Simulation summary

Q: What does evGW0@r2SCAN give for chalcopyrite ZnGeAs2 (I-42d)?
A: The calculated smallest direct gap is 1.219 eV.
Measurements on ZnGeAs2 (I-42d) find a band gap of 1.15 eV (chalcopyrite, at Γ).

Task: estimate the HSE06 result for MgPb2SnSe4 (C2/m) (at 1 GPa).
Answer: calculated smallest direct gap 0.908 eV

Task: estimate the r2SCAN+D3(BJ) result for AlSiS (R-3m) (+1.5% biaxial strain in the (0001) plane, other dimensions held).
Answer: calculated smallest direct gap 1.889 eV

Task: estimate the HSE06 result for scheelite strontium tungstate.
Answer: calculated smallest direct gap 6.073 eV

Task: estimate the HISS result for ordered Hf<sub>0.25</sub>Zr<sub>0.25</sub>Ti<sub>0.5</sub>S<sub>2</sub> (P3m1, No. 156).
Answer: calculated smallest direct gap 1.632 eV

Q: What does r2SCAN give for GeTiO4 (Cc) (-2% biaxial strain in the (100) plane)?
A: The calculated smallest direct gap is 4.828 eV.

Task: estimate the HSEsol result for Ba<sub>3</sub>Sr<sub>3</sub>As<sub>4</sub>P<sub>2</sub> (P-62m, No. 189).
Answer: calculated smallest direct gap 1.258 eV

Q: What does HSE06 give for NaMgAs (R-3m)?
A: The calculated smallest direct gap is 1.810 eV.

Task: estimate the HSE06 result for pyrite-type SnO2 (Pa-3).
Answer: calculated smallest direct gap 2.785 eV
Measurements on SnO2 (rutile, P42/mnm) find a band gap of 3.7 eV (0 K).

Task: estimate the GW (G0W0 from PBE) result for ordered Mg<sub>0.25</sub>Cd<sub>0.75</sub>Te (P3m1, No. 156) (fixed MgZn<sub>3</sub>Te<sub>4</sub> cell).
Answer: calculated smallest direct gap 2.355 eV

Task: estimate the HSE06 result for NaAgGa<sub>2</sub>Te<sub>4</sub> (I-4, No. 82) (under biaxial strain of -2.25% in the (001) plane, other dimensions fixed).
Answer: calculated smallest direct gap 1.788 eV, energy relative to the unstrained cell 8.450 meV/atom and mean in-plane stress, positive in tension -1.949 GPa

Task: estimate the QSGW result for ordered NaMg<sub>0.5</sub>Hg<sub>0.5</sub>F<sub>3</sub> (R3, No. 146).
Answer: calculated smallest direct gap 8.584 eV

Task: estimate the HSE06 result for La2TlO4F (C2/m).
Answer: calculated smallest direct gap 3.119 eV

Q: What does evGW0@PBEsol give for Sc<sub>2</sub>InYN<sub>4</sub> (Cm, No. 8)?
A: The calculated smallest direct gap is 2.443 eV.

Task: estimate the GW (G0W0 from r2SCAN) result for Bi4O7 (P-1) (-1% biaxial strain in the (001) plane).
Answer: calculated smallest direct gap 2.525 eV
Measurements on unstrained Bi4O7 (P-1) find a band gap of 1.82 eV (powder, UV-vis diffuse reflectance).

Q: What does HSE06 give for ordered Cd<sub>0.8</sub>Hg<sub>0.2</sub>Se<sub>0.2</sub>Te<sub>0.8</sub> (I-4, No. 82) (-1.2% strain applied along the [110] axis)?
A: The calculated smallest direct gap is 1.111 eV, the energy relative to the unstrained cell is 0.528 meV/atom and the uniaxial stress, positive in tension is -0.409 GPa.

Task: estimate the HISS result for Sr<sub>2</sub>Cu<sub>2</sub>ZnO<sub>2</sub>Se<sub>2</sub> (I4/mmm, No. 139).
Answer: calculated smallest direct gap 2.512 eV
As measured, it has a band gap of 2.16 eV (powder, diffuse reflectance).

Q: What does TPSSh give for Ba<sub>4</sub>SbICl<sub>4</sub> (Cm, No. 8) (+1.5% strain applied along the [010] axis)?
A: The calculated smallest direct gap is 2.400 eV.

Q: What does r2SCAN give for ordered Sn<sub>0.125</sub>Ge<sub>0.125</sub>Si<sub>0.75</sub> (Pm, No. 6) (remark: doubtful: the gap is so narrow that the bands may be crossed or inverted)?
A: The calculated smallest direct gap is 0.268 eV.

Q: What does PBEsol give for ordered In<sub>0.875</sub>Al<sub>0.125</sub>P (R3m, No. 160)?
A: The calculated smallest direct gap is 0.752 eV.

Q: What does HSE06 give for InAl2N3 (Cc)?
A: The calculated smallest direct gap is 3.284 eV.

Q: What does LDA give for KLi2Sb (R3m)?
A: The calculated smallest direct gap is 0.492 eV.

Task: estimate the RS-DDH result for cubic spinel zinc germanate.
Answer: calculated smallest direct gap 4.097 eV
As measured, Zn2GeO4 (R-3) has a band gap of 4.9 eV (300 K).

Q: What does r2SCAN give for cesium iodide (CsI) (Fm-3m, No. 225)?
A: The calculated smallest direct gap is 4.459 eV.
In the lab, CsI (Pm-3m) shows a band gap of 6.2 eV.

Task: estimate the DD-RSH-CAM result for ordered ZnGa<sub>1.5</sub>Al<sub>0.5</sub>O<sub>4</sub> (R-3m, No. 166).
Answer: calculated smallest direct gap 6.604 eV

Task: estimate the r2SCAN result for Pb<sub>3</sub>Sn<sub>2</sub>SeTe<sub>4</sub> (I4mm, No. 107) (+2.4% [100] uniaxial strain, lateral dimensions fixed).
Answer: calculated smallest direct gap 0.519 eV

Task: estimate the LDA result for AuNO<sub>2</sub>F<sub>6</sub> (P2/m, No. 10).
Answer: calculated smallest direct gap 1.957 eV

Task: estimate the GLLB-SC result for Rb<sub>2</sub>PtSe<sub>2</sub> (Immm, No. 71) (+3.6% biaxial strain parallel to (100)).
Answer: calculated smallest direct gap 2.577 eV

Task: estimate the HSE06 result for ordered In<sub>0.4</sub>Ga<sub>0.6</sub>P<sub>0.4</sub>As<sub>0.6</sub> (Imm2, No. 44) (-2% biaxial strain parallel to (001)).
Answer: calculated smallest direct gap 1.175 eV, energy relative to the unstrained cell 6.999 meV/atom and mean in-plane stress, positive in tension -2.396 GPa

Q: What does r2SCAN+D3(BJ) give for PdSe<sub>2</sub>Br<sub>2</sub>Cl<sub>4</sub> (P-1, No. 2) (at 6 GPa) (remark: doubtful: the cells may differ in a second way, such as a distortion that only some of them made, so their differences needn't come from the stated change)?
A: The calculated smallest direct gap is 1.467 eV.

Task: estimate the HSEsol result for NaIn3P2Se2 (P-4m2).
Answer: calculated smallest direct gap 1.476 eV

Task: estimate the r2SCAN+D3(BJ) result for KGaGe (P6<sub>3</sub>/mmc, No. 194) (fixed KGaSi cell).
Answer: calculated smallest direct gap 0.844 eV